tetragonal PbTiO3, +0.5% equibiaxial strain in (001) by PBE0 -> calculated E_gap 3.93 eV
TaSn2S3Se3 [P3m1], under an applied pressure of 0.5 GPa by LDA -> calculated E_gap 0.00 eV
SnCSi2O8 [C2], -1.5% equibiaxial strain in (010) by PBE+D3(BJ) -> calculated E_gap 2.91 eV
TlPbI3 [Pm-3m], at 2 GPa by GW (G0W0 from PBE) -> calculated E_gap 1.71 eV; vs experiment: TlPbI3 (Cmcm) at ambient pressure: band gap = 2.17 eV (single crystal, UV-vis-IR absorption spectroscopy)
SnGe3O8 [Cmmm], -1.2% uniaxial strain along [010] by HSE06@PBE -> calculated E_gap 3.04 eV
WPtS4 (tungsten platinum sulfide) [P2/m], under an applied pressure of 1.5 GPa by r2SCAN -> calculated E_gap 0.00 eV
ZnPbO2 (zinc lead oxide) [P4mm], uniaxial strain ε = +1.6% along [110] by HSE06@PBE -> calculated E_gap 2.89 eV
In2Ga3AlSb6 (indium gallium aluminum antimonide) [P3m1], shear strain of +1.5% between the [1-100] and [11-20] directions by PBEsol -> calculated E_gap 0.00 eV